DFT results

When pyrite PdSe2 (-3% uniaxial strain along [111]) is calculated with SCAN, the calculated band gap Eg is 0.00 eV. Measurements on unstrained PdSe2 (Pbca) find a band gap of 0.4 eV (powder, resistivity).
We ran HSE06@PBE on ordered Na0.5Li2.5P [P3m1, trigonal] and found that its calculated minimum direct band gap is 2.441 eV.
We ran DFT-PBE on In3Ga3WO12 [R3] and found that its unit-cell parameter a is 9.464 angstrom, its cell parameter along the c axis is 8.648 angstrom, its ρ is 6.903 g/cc and its mean nearest-neighbor separation is 1.966 angstrom.
When AlO3Y [R-3c, rhombohedral] is calculated with DFT-PBEsol, the ρ is 5.417 g/cc, the mean nearest-neighbor separation is 1.956 angstrom, the unit-cell parameter a is 5.257 angstrom, the cell parameter along the c axis is 12.60 angstrom and the shortest Al nearest-neighbor distance is 1.888 angstrom. In the lab, AlO3Y (perovskite, Pnma) shows a density of 5.35 g/cm³ (from unit-cell volume).
We ran PET-OMat-S (machine-learned potential) on CN2Ti3 [Fmmm, orthorhombic] and found that its relative energy vs. Cmmm ordering is 0.535 meV atom⁻¹.
When AuBr [Fm-3m, cubic] is calculated with DFT-PBEsol, the V/N is 22.3 Å³/atom. As measured, AuBr (I41/amd) has a volume of 27.85 Å³/atom (diffraction).
When As4Mg3Y2 [P-43m, cubic] (-0.75% biaxial strain in the (001) plane) is calculated with DFT (LDA), the calculated band gap Eg is 1.18 eV.
When 24R-SiC [R3m] (+1.5% uniaxial strain along [0001], other dimensions held) is calculated with DFT (LDA), the mean nearest-neighbor separation is 1.884 angstrom, the distance from silicon to the closest atom in its first coordination shell is 1.883 angstrom and the largest Si–ligand distance in the first coordination shell is 1.907 angstrom.
We ran rev-vdW-DF2 on Cd2Se3Zn [P3m1, trigonal] (remark: doubtful: it includes the strain energy of another functional's geometry) and found that its ΔHf is -0.57 eV per atom.
When S8Ta3W [Imm2, orthorhombic] (+1.2% biaxial strain in the (010) plane) is calculated with PBE+D3(BJ), the unit-cell parameter a is 3.308 angstrom, the unit cell dimension b is 23.39 angstrom, the cell parameter along the c axis is 5.731 angstrom, the ρ is 7.363 g/cc, the mean nearest-neighbor separation is 2.452 angstrom and the distance from sulfur to the closest atom in its first coordination shell is 2.428 angstrom.
We ran DFT (r2SCAN) on ordered Zr0.5Ti0.5GeSi [P2, monoclinic] (+1% biaxial strain in the (001) plane) and found that its V/N is 16.5 Å³/atom.
When CdPb2S2Se [P3m1, trigonal] is calculated with DFT-PBE, the calculated band gap Eg is 0.63 eV.
We ran vdW-DF2 on CdZn3O4 [Amm2] (+1% biaxial strain in the (001) plane, other dimensions held) and found that its mh* (harmonic average over directions) is 0.245 m0.
When Zn2CdHgTe4 [P-42m] is calculated with DFT-PBE, the mh* (harmonic average over directions) is 0.085 m0.
We ran PBE+U on CrF7Sb [P21/m, monoclinic] and found that its unit-cell parameter a is 5.392 angstrom, its unit cell dimension b is 8.504 angstrom, its cell parameter along the c axis is 5.486 angstrom and its β angle of the conventional unit cell is 92.90 °.
When InGa2AlAs4 [Cm] (-1.5% uniaxial strain along [001]) is calculated with PET-OMat-S (machine-learned potential), the strain-induced change in total energy is 1.551 meV atom⁻¹ and the tension-positive uniaxial stress is -1.320 GPa.